We ran DFT (r2SCAN) on Fe1 Ge1 Ir1 Mo1 (space group R3m, rhombohedral) and found that its volume is 13.9 Å³ per atom. When Co4Al3Si (space group R3) (+5.4% shear strain between [1-100] and [0001]) is calculated with r²SCAN+rVV10, the density of states within about 0.2 eV of the Fermi level is 0.739 states/eV per atom, the energy relative to the unstrained cell is 11.18 meV/atom and the shear stress is 5.716 GPa. When As2 Be1 (space group C2/c, monoclinic) (-1.6% biaxial strain in the (001) plane) is calculated with DFT-PBEsol, the volume is 18.4 Å³ per atom. We ran BEEF-vdW on Sc3Hf2ZrIr6 (space group Cmmm) and found that its density of states within about 0.4 eV of the Fermi level is 0.613 states/eV per atom. When CO2 (space group P42/mnm) (at 0.5 GPa) is calculated with DFT (LDA) (remark: without LO-TO splitting), the top optical phonon is 2389 cm⁻¹. Measurements on CO2 (alpha-CO2 (cubic), Pa-3) find a highest zone-centre phonon of 2344 cm⁻¹ (film, 65 K, infrared transmission spectroscopy). When Al1 In1 S2 Se1 (space group Cmc21, orthorhombic) (+3% biaxial strain in the (010) plane, other dimensions held) is calculated with rev-vdW-DF2, the hole mass (harmonic mean over directions) is 0.856 m_e, the energy relative to the unstrained cell is 15.64 meV/atom and the mean in-plane stress, positive in tension is 3.407 GPa. When Ru (ruthenium metal) (+1.6% biaxial strain in the (0001) plane) is calculated with DFT (r2SCAN), the lowest optical phonon at the zone centre (negative if imaginary) is 198.1 cm⁻¹. When InGa4N5 (space group Cm) is calculated with DFT (r2SCAN), the volume is 12.2 Å³ per atom. When Lu1 Si2 Zr1 (space group Amm2, orthorhombic) (on the lattice of YLuSi2) is calculated with DFT-PBEsol, the transverse speed of sound in a polycrystal is 2.988 km/s and the elastic Debye temperature is 360.4 K. We ran PET-MAD-S 1.6 (machine-learned potential) on Pd4Cu3Ag2 (space group Immm) and found that its lowest optical phonon at the zone centre (negative if imaginary) is 95.90 cm⁻¹. When O6 Pt1 Si1 Sr2 (space group I4/m, tetragonal) is calculated with SevenNet-l3i5+D3(BJ) (machine-learned potential), the bulk modulus is 183 GPa. We ran r²SCAN+D3(BJ) on C8H6N2O2S4 (space group P-1) (at 6 GPa) and found that its hole mass (harmonic mean over directions) is 0.366 m_e.